Calculated properties

crystal & symmetry & case & functional & result & expt. \\
\hline
ZrPtGa2 & Cmcm & - & r2SCAN & lattice constant a 4.244 Å; lattice constant b 9.875 Å; lattice constant c 6.413 Å; density 10.52 g/cm³; mean distance to the nearest neighbour 2.612 Å; mean distance from Zr to its 17 nearest neighbours 3.153 Å & - \\
ceria (CeO2) & Fm-3m & - & r2SCAN & lattice constant a 5.437 Å; density 7.112 g/cm³; mean distance to the nearest neighbour 2.354 Å; shortest distance from Ce to its first shell of neighbours 2.354 Å; longest distance from Ce to its first shell of neighbours 2.354 Å & a = 5.411 Å (fluorite, powder, after six TPR/OSC redox cycles, XRD), density = 7132 kg/m³ (296 K) \\
ZrTi3N2 & Imma & - & r2SCAN & lattice constant a 6.194 Å; lattice constant b 6.999 Å; lattice constant c 7.341 Å; density 5.486 g/cm³; mean distance to the nearest neighbour 2.106 Å; shortest distance from Zr to its first shell of neighbours 2.184 Å & - \\
WTiSi2C4 & P3m1 & - & r2SCAN & lattice constant a 3.158 Å; lattice constant c 10.81 Å; density 5.973 g/cm³; mean distance to the nearest neighbour 1.928 Å & - \\
alpha-GeSe & Pnma & - & r2SCAN+rVV10 & lattice constant a 10.97 Å; lattice constant b 3.802 Å; lattice constant c 4.539 Å; density 5.321 g/cm³; mean distance to the nearest neighbour 2.558 Å; mean distance from Se to its 3 nearest neighbours 2.560 Å & a = 10.842, b = 3.839, c = 4.395 Å (295 K, powder XRD, on the paper's own axes), density = 5.52 g/cm³ (orthorhombic) \\
Ba2CN2Br2 & C2/m & -1% (001) biaxial strain & r2SCAN & lattice constant a 10.27 Å; lattice constant b 4.635 Å; lattice constant c 7.910 Å; density 4.213 g/cm³; mean distance to the nearest neighbour 2.258 Å; shortest distance from Br to its first shell of neighbours 3.253 Å & - \\
Zr6PtSb2 & P-62m & - & r2SCAN & lattice constant a 7.851 Å; lattice constant c 3.713 Å; density 8.259 g/cm³; mean distance to the nearest neighbour 2.875 Å; mean distance from Sb to its 9 nearest neighbours 3.014 Å & - \\
BaHSI & P6_3mc & - & r2SCAN & lattice constant a 5.262 Å; lattice constant c 11.39 Å; density 3.615 g/cm³; mean distance to the nearest neighbour 2.305 Å & - \\
Mg2CdO3 & P-3m1 & at 4 GPa & r2SCAN & lattice constant a 3.052 Å; lattice constant c 7.657 Å; density 5.618 g/cm³; mean distance to the nearest neighbour 2.138 Å; shortest distance from Mg to its first shell of neighbours 2.096 Å; longest distance from Mg to its first shell of neighbours 2.125 Å & - \\
ZrTi2CuN & P4/mmm & - & r2SCAN & lattice constant a 4.077 Å; lattice constant c 4.403 Å; density 6.001 g/cm³; mean distance to the nearest neighbour 2.240 Å & - \\
VF5 & P4/n & under an applied pressure of 1.5 GPa & HSE06+D3 & lattice constant a 5.954 Å; lattice constant c 4.439 Å; density 3.080 g/cm³; mean distance to the nearest neighbour 1.714 Å; shortest distance from F to its first shell of neighbours 1.689 Å; longest distance from F to its first shell of neighbours 1.727 Å & - \\
LiCd2GaS4 & I-42m & +3% biaxial strain in the (001) plane & HSE06 & lattice constant a 5.926 Å; lattice constant c 10.58 Å; density 3.843 g/cm³; mean distance to the nearest neighbour 2.389 Å; longest distance from S to its first shell of neighbours 2.549 Å; strain normal to the (001) plane -4.048 % & - \\
1T-ZrTe2 & - & uniaxial strain ∥ [1-100]: +1.5% & r2SCAN+D3(BJ) & lattice constant a 4.027 Å; lattice constant c 6.684 Å; density 6.182 g/cm³; mean distance to the nearest neighbour 2.903 Å; shortest distance from Zr to its first shell of neighbours 2.903 Å; longest distance from Zr to its first shell of neighbours 2.914 Å & unstrained ZrTe2 (CdI2 type, P-3m1): a = 3.95 Å; unstrained ZrTe2 (P-3m1): density = 6.38 g/cm³ \\
SrCaSc4O8 & F-43m & - & HSE06 & lattice constant a 9.154 Å; density 3.771 g/cm³; mean distance to the nearest neighbour 2.149 Å; shortest distance from Sr to its first shell of neighbours 2.302 Å; longest distance from Sr to its first shell of neighbours 2.302 Å & - \\
Fr4Na4Te3Se & I4mm & - & HSE06 & lattice constant a 7.485 Å; lattice constant c 17.25 Å; density 4.969 g/cm³; mean distance to the nearest neighbour 3.356 Å; shortest distance from Te to its first shell of neighbours 3.163 Å; longest distance from Te to its first shell of neighbours 3.188 Å & - \\
AgPS & Pnma & under an applied pressure of 3 GPa & HSE06 & lattice constant a 11.88 Å; lattice constant b 3.469 Å; lattice constant c 5.834 Å; density 4.721 g/cm³; mean distance to the nearest neighbour 2.172 Å; shortest distance from Ag to its first shell of neighbours 2.402 Å & - \\
CuAu-type CuInS2 & - & +0.5% (001) biaxial strain & HSE06 & lattice constant a 3.968 Å; lattice constant c 5.487 Å; density 4.660 g/cm³; mean distance to the nearest neighbour 2.380 Å; shortest distance from Cu to its first shell of neighbours 2.347 Å; longest distance from Cu to its first shell of neighbours 2.347 Å & unstrained CuInS2 (chalcopyrite, I-42d): density = 4.75 g/cm³; unstrained CuInS2 (P-4m2): a = 3.932, c = 5.498 Å (single crystal, single-crystal X-ray diffraction) \\
L12 TiRh3 & - & uniaxial strain ∥ [111]: -3% & r2SCAN & lattice constant a 3.801 Å; density 10.79 g/cm³; mean distance to the nearest neighbour 2.654 Å; shortest distance from Ti to its first shell of neighbours 2.654 Å; longest distance from Ti to its first shell of neighbours 2.720 Å; mean transverse strain 0.704 % & unstrained TiRh3 (AuCu3 type, Pm-3m): a = 3.823 Å (alloys with 73 to 80 at.% Rh); unstrained TiRh3 (Pm-3m): density = 10.51 g/cm³ \\
Sr3VPO8 & R3m & at 10 GPa & HSE06 & lattice constant a 5.324 Å; lattice constant c 19.59 Å; density 4.898 g/cm³; mean distance to the nearest neighbour 1.792 Å; shortest distance from V to its first shell of neighbours 1.661 Å; longest distance from V to its first shell of neighbours 1.676 Å & - \\
Na2HfWO6 & R-3 & - & r2SCAN & lattice constant a 5.515 Å; lattice constant c 13.64 Å; density 6.995 g/cm³; mean distance to the nearest neighbour 2.024 Å & - \\
HfO2 & Pmn2_1 & - & r2SCAN & lattice constant a 3.423 Å; lattice constant b 5.161 Å; lattice constant c 3.785 Å; density 10.45 g/cm³; mean distance to the nearest neighbour 2.073 Å; shortest distance from O to its first shell of neighbours 2.065 Å & HfO2 (phase not stated): density = 10.108 g/cm³ (X-ray diffraction) \\
MgHg3SSe2Te & Cm & - & r2SCAN & lattice constant a 8.722 Å; lattice constant b 8.707 Å; lattice constant c 7.515 Å; density 6.713 g/cm³; mean distance to the nearest neighbour 2.576 Å; β of the conventional cell 125.1 ° & - \\
NiAl2 & P2_1/m & - & r2SCAN & lattice constant a 4.444 Å; lattice constant b 2.762 Å; lattice constant c 6.491 Å; density 4.700 g/cm³; mean distance to the nearest neighbour 2.475 Å; β of the conventional cell 92.36 ° & - \\
orthorhombic AgCNS & - & -3% (001) biaxial strain & r2SCAN & lattice constant a 6.735 Å; lattice constant b 10.92 Å; lattice constant c 4.356 Å; density 3.442 g/cm³; mean distance to the nearest neighbour 1.544 Å; shortest distance from Ag to its first shell of neighbours 2.196 Å & AgCNS (Pnnm): a = 7.043, b = 11.219, c = 4.083 Å (diffraction, on the paper's own axes); unstrained AgCNS (C2/c): density = 3.746 g/cm³ \\
Ir2B3 & P63/mmc & - & r2SCAN & lattice constant a 3.119 Å; lattice constant c 12.13 Å; density 13.55 g/cm³; mean distance to the nearest neighbour 2.128 Å & - \\
Al5P4As & I-4m2 & - & r2SCAN & lattice constant a 3.898 Å; lattice constant c 27.55 Å; density 2.647 g/cm³; mean distance to the nearest neighbour 2.381 Å & - \\
KCuH2 & C2/m & +1% uniaxial strain along [001] & PBEsol & lattice constant a 11.07 Å; lattice constant b 4.616 Å; lattice constant c 5.663 Å; density 2.788 g/cm³; mean distance to the nearest neighbour 1.986 Å; shortest distance from H to its first shell of neighbours 1.696 Å & - \\
Cd2Hg3ZnS6 & Cm & - & HSE06 & lattice constant a 15.24 Å; lattice constant b 4.115 Å; lattice constant c 9.817 Å; density 6.064 g/cm³; mean distance to the nearest neighbour 2.488 Å; β of the conventional cell 105.3 ° & - \\
YSi2NbO8 & I-4m2 & - & r2SCAN & lattice constant a 6.679 Å; lattice constant c 5.951 Å; density 4.579 g/cm³; mean distance to the nearest neighbour 1.717 Å & - \\
CaZrO3 & Cmcm & - & HSE06 & lattice constant a 3.170 Å; lattice constant b 10.41 Å; lattice constant c 7.646 Å; density 4.721 g/cm³; mean distance to the nearest neighbour 2.138 Å; mean distance from Zr to its 6 nearest neighbours 2.104 Å & CaZrO3 (perovskite type, Pnma): density = 4.621 g/cm³ (X-ray cell volume) \\
ZrVGe & I4/mmm & - & r2SCAN & lattice constant a 3.735 Å; lattice constant c 14.52 Å; density 7.043 g/cm³; mean distance to the nearest neighbour 2.659 Å; mean distance from V to its 8 nearest neighbours 2.631 Å & a = 3.754, c = 14.488 Å (powder X-ray diffraction) \\
GeTa3C3Sn & Amm2 & - & PBEsol & lattice constant a 3.400 Å; lattice constant b 7.405 Å; lattice constant c 10.53 Å; density 9.650 g/cm³; mean distance to the nearest neighbour 2.153 Å & - \\